Computed values

1. VZr2Se6 (space group P-31m): HSE06+D3(BJ) atomic volume 22.2 Å³ per atom
2. Ga2AlSbAs2 (space group C222): AM05 density of states within about 0.4 eV of the Fermi energy 0.350 states/eV per atom
3. AgIn2NiBiSb (space group C2), at 4 GPa: hybrid DFT (HSE06) atomic volume 20.9 Å³ per atom
4. Si2N2O (space group Cmc21): GAM atomic volume 11.9 Å³ per atom; vs observed: volume 11.70 Å³/atom (diffraction)
5. Fe2Si (diiron silicide) (space group P-3m1): SevenNet-l3i5 (machine-learned potential) (remark: without LO-TO splitting) top zone-centre optical mode 351 cm-1
6. Ba4Zr3PbO12 (space group Im-3m): MACE-MPA-0 (machine-learned potential) E_f -2.99 eV atom⁻¹
7. γ′-Ni3Al (space group Pm-3m), +2% uniaxial strain along [001]: vdW-DF2 softest optical mode frequency at q = 0 (negative if unstable) 166.1 cm-1
8. SrLuCo4Ge4 (space group Cmmm): optB86b-vdW (remark: doubtful: it includes the strain energy of another functional's geometry) E_f -0.51 eV atom⁻¹
9. In4P2AsSb (space group I-42m): hybrid DFT (HSE06) computed Eg (direct) 0.615 eV
10. Ba2IrO4 (space group I4/mmm), -1% isotropic strain within the (110) plane: LAK density of states within about 0.2 eV of the Fermi energy 0.500 states/eV per atom
11. 1T-titanium ditelluride (space group P-3m1), strained +1.5% in shear between [1-100] and [11-20]: HSE06+D3(BJ) softest optical mode frequency at q = 0 (negative if unstable) 112.9 cm-1
12. Y3AsTe2 (space group P-3m1): DFT (r2SCAN) atomic volume 27.7 Å³ per atom